r²SCAN gives α-Al (+1% biaxial strain in the (001) plane) a density of states within about 0.2 eV of the Fermi level of 0.354 states/eV per atom, a mean Fermi velocity of 15.40 10⁵ m/s and a mean in-plane stress, positive in tension of 2.084 GPa.
PET-OMat-S (machine-learned potential) gives Ti₄Sn₂CN (space group P-3m1, trigonal) a formation energy of -0.94 eV per atom.
GFN1-xTB (tight binding) predicts that a freestanding sheet of Nb₂SnMoS₈ (+1.6% uniaxial strain along a shortest lattice vector) has a density of states within about 0.2 eV of the Fermi level of 0.601 states/eV per atom, an energy relative to the unstrained cell of 1.247 meV/atom and a uniaxial stress, positive in tension of 0.835 N/m.
EAM (force field) gives Zr₄Al₃ (space group P6/mmm, hexagonal) (+2.4% biaxial strain in the (0001) plane) (remark: doubtful: it relaxed to a cell whose proportions differ from the given one's by over 8%) a volume of 21.1 Å³ per atom.
r2SCAN+rVV10 gives W₄BS (space group I-4m2, tetragonal) a density of states within about 0.2 eV of the Fermi level of 0.594 states/eV per atom.
PBE+D3(BJ) predicts that ReSSe (space group P-6m2, hexagonal) has a volume of 17.8 Å³ per atom.
PET-OMat-S+D3(BJ) (machine-learned potential) gives Ba₂ZrTiO₆ (space group P4/mmm, tetragonal) (-2% biaxial strain in the (110) plane) an energy relative to the unstrained cell of 12.03 meV/atom and a mean in-plane stress, positive in tension of -7.176 GPa.
GGA-PBE gives wurtzite InP (space group P63mc) a lowest optical phonon at the zone centre (negative if imaginary) of 51.66 cm⁻¹.
LAK predicts that ε-FeSi (space group P2₁3, cubic) has a volume of 10.9 Å³ per atom.
rev-vdW-DF2 predicts that MnBr₂ (space group P4₂/mnm, tetragonal) (remark: not the ground state) has a volume of 26.6 Å³ per atom.
r²SCAN predicts that SrHCl (space group P63/mmc) has a volume of 19.9 Å³ per atom. Experimentally, SrHCl (P4/nmm) has a volume of 19.55 Å³/atom (diffraction).
PET-MAD-S 1.6 (machine-learned potential) gives RbAu₄In₂ (space group I4/mcm, tetragonal) a volume of 24.0 Å³ per atom. As measured, it has a volume of 23.06 Å³/atom (293 K, diffraction).
PET-OMat-S (machine-learned potential) predicts that Sn₅Si₃ (space group P-43m, cubic) has a volume of 30.0 Å³ per atom.
GGA-PBEsol gives CsCuI₃ (space group C222₁, orthorhombic) (on the lattice of CsCuBr3) a density of states within about 0.4 eV of the Fermi level of 0.459 states/eV per atom.
r²SCAN predicts that LaTiAl₂O₆ (space group R32, rhombohedral) has a net magnetic moment of 0.10 μB per atom.
GGA-PBE predicts that NaCuHfN₂ (space group P-4m2, tetragonal) (remark: doubtful: the gap is so narrow that the bands may be inverted) has a hole mass (harmonic mean over directions) of 1.527 m_e.